Calculated properties

formula; space group; system; lab value; functional; remark; result
RuBr3; P6_3/mcm; neutral ruthenium vacancy (VRu), 24-atom cell; -; PBE+D3(BJ); doubtful; density of states within about 0.4 eV of the Fermi level 0.842 states/eV per atom
WS2; P6_3/mmc; -; WS2 (single layer, P63/mmc): hole mass = 0.39 m_e (monolayer, film, 300 K, parabolic fit of ARPES bands); LDA (VWN); -; hole mass (harmonic mean over directions) 0.630 m_e
GaInP2; Pmn2_1; (110) facet, 3.6 Å film; -; r2SCAN; -; ionization energy 4.85 eV
monoclinic NiP2; C2/c; -; -; r2SCAN; -; shortest distance between two atoms 2.193 Å
YGaAl2N4; C2/m; -; -; PBEsol; -; volume 10.2 Å³ per atom
Ga2In3P3As2; Cm; cadmium-for-indium substitution (CdIn) (site 2 of 3), 1 in 9; -; PBE; -; "lattice constant a 7.194 Å; lattice constant b 4.153 Å; lattice constant c 17.11 Å; mean distance from the doped site to its 4 nearest neighbours 2.579 Å; change in volume per atom -0.309 %"
calcite (CaCO3); -; nitrogen-for-oxygen substitution (NO), 1 in 24; -; PBEsol; -; "net spin moment of the cell 1 μB; largest spin moment on one atom 0.334 μB"
Al4P3As; R3m; -; -; PBE; -; formation energy -0.59 eV per atom
AuCo; P4/mmm; -; -; EAM (force field); -; bulk modulus 177 GPa
8H-ZnS; P63mc; neutral S vacancy (site 1 of 4), 48-atom cell, S-rich; -; r2SCAN; -; formation energy 4.03 eV
PtHfSi2; Pmc2_1; -; -; r2SCAN; -; density of states within about 0.2 eV of the Fermi level 0.457 states/eV per atom
SrSiN2; P2_1/c; (010) facet, 7.3 Å film; bulk SrSiN2 (P21/c): band gap = 4.2 eV (powder, diffuse reflectance); PBEsol; -; theoretical smallest direct gap 1.960 eV